First-principles data

## cesium thallium chloride Cs2TlCl5 (space group I4mm)
HSE06 results
computed largest gap near E_F: 3.370 eV
computed gap between the highest occupied and lowest unoccupied levels: 3.370 eV

## InGa3Al2Sb6 (space group C2)
sX-LDA results
computed largest gap near E_F: 0.644 eV
computed gap between the highest occupied and lowest unoccupied levels: 0.644 eV

## rhombohedral antimony telluride, Ga_Sb defect, 1 in 14
HSE12 results
computed largest gap near E_F: 0.514 eV
computed gap between the highest occupied and lowest unoccupied levels: 0.514 eV
experiment: undoped Sb2Te3 (R-3m): band gap = 0.3 eV (300 K)

## Bi12As4SbS23 (space group Cm)
PBEsol results
computed largest gap near E_F: 0.732 eV
computed gap between the highest occupied and lowest unoccupied levels: 0.000 eV

## BaCF (space group C2/m), B_C defect, 1 in 8
HSE06 results
computed largest gap near E_F: 2.386 eV
computed gap between the highest occupied and lowest unoccupied levels: 2.386 eV
net μ_spin per cell: 1 μB
largest local spin magnetic moment μ_spin: 0.183 μB

## manganese chromium aluminum selenide Mn2Cr3AlSe8 (space group R-3m)
HSE06 results
computed largest gap near E_F: 1.166 eV
computed gap between the highest occupied and lowest unoccupied levels: 1.166 eV
largest local spin magnetic moment μ_spin: 4.508 μB

## Ge3AsP2 (space group C2/m), Al_Ge defect (next to 1 Ge and 3 P), 1 in 18
HSE06+D3(BJ) results
computed largest gap near E_F: 0.886 eV
computed gap between the highest occupied and lowest unoccupied levels: 0.000 eV

## Sc4GeO8 (space group C2/m), V_O^0 defect (next to 2 Ge and 1 Sc), 26-atom cell
r2SCANh results
computed largest gap near E_F: 3.403 eV
computed gap between the highest occupied and lowest unoccupied levels: 3.403 eV

## strontium scandium telluride SrSc2Te4 (space group P21/m), V_Te^0 defect (next to 4 Sc), 28-atom cell
r²SCAN results
computed largest gap near E_F: 0.699 eV
computed gap between the highest occupied and lowest unoccupied levels: 0.000 eV

## SiC2N4 (space group Pn-3m), Ga_Si defect, 1 in 8
TM results
computed largest gap near E_F: 4.323 eV
computed gap between the highest occupied and lowest unoccupied levels: 0.000 eV

## ordered In0.25Al0.75P0.5As0.5 (space group P-4m2)
HSE06 results
computed largest gap near E_F: 1.991 eV
computed gap between the highest occupied and lowest unoccupied levels: 1.991 eV

## Ba2BiTaO6 (space group R-3), neutral Ta-on-Ba antisite, 40-atom cell
DD-RSH-CAM results
computed largest gap near E_F: 1.815 eV
net μ_spin per cell: 1 μB
largest local spin magnetic moment μ_spin: 0.519 μB
experiment: Ba2BiTaO6 (R-3): band gap = 3.2 eV (film, 40 nm, optical absorption)

## Sc2In3AlN6 (space group P31m), P substituting for N (next to 3 In and 1 Sc), 1 in 18
r²SCAN results
computed largest gap near E_F: 1.511 eV
computed gap between the highest occupied and lowest unoccupied levels: 1.511 eV

## post-titanite CaGe2O5, B_Ge defect (5-fold site), 1 in 8
PBEsol results
computed largest gap near E_F: 1.360 eV
computed gap between the highest occupied and lowest unoccupied levels: 0.676 eV

## gallium aluminum phosphide Ga2AlP3 (space group P-4m2)
HSE06 results
computed largest gap near E_F: 2.297 eV
computed gap between the highest occupied and lowest unoccupied levels: 2.297 eV

## Al2S3 (aluminum sulfide) (space group I41md), Br_S defect (3-fold site), 1 in 24
HSE06 results
computed largest gap near E_F: 4.109 eV
computed gap between the highest occupied and lowest unoccupied levels: 0.000 eV
experiment: undoped Al2S3 (wurtzite): band gap = 4.1 eV (298 K)

## RbH4VO2F4 (space group C2/c), neutral H vacancy (site 1 of 2), 24-atom cell
HSE06 results
remark: doubtful
computed largest gap near E_F: 2.510 eV

## double perovskite strontium gallium tantalate (space group Fm-3m)
HISS+SOC results
computed largest gap near E_F: 6.314 eV
computed gap between the highest occupied and lowest unoccupied levels: 6.314 eV

## LaLuO3 (lanthanum lutetium oxide) (space group P63/mmc)
PBEsol results
computed largest gap near E_F: 3.111 eV
computed gap between the highest occupied and lowest unoccupied levels: 3.111 eV
experiment: LaLuO3 (Pnma): optical gap = 5.6 eV (at an unstated temperature, on a single crystal)

## Sr6SeTe5 (space group C2/m), V_Sr^0 defect (site 1 of 2), 36-atom cell
HISS results
computed largest gap near E_F: 2.579 eV
largest local spin magnetic moment μ_spin: 0.327 μB

## ordered In0.5Ga0.5P0.25As0.75 (space group C2)
AM05 results
computed largest gap near E_F: 0.234 eV
computed gap between the highest occupied and lowest unoccupied levels: 0.234 eV

## SrHfO3 (space group R-3), neutral O vacancy, 30-atom cell
PBE0 results
computed largest gap near E_F: 3.365 eV
computed gap between the highest occupied and lowest unoccupied levels: 2.830 eV
experiment: undoped SrHfO3 (cubic perovskite, Pm-3m): band gap = 6.1 eV

## ordered PbS0.75Se0.25 (space group P-1)
HSE06 results
computed largest gap near E_F: 0.861 eV
computed gap between the highest occupied and lowest unoccupied levels: 0.861 eV

## Cu3TaTe4 (space group P-43m)
N12 results
computed largest gap near E_F: 1.171 eV
computed gap between the highest occupied and lowest unoccupied levels: 1.171 eV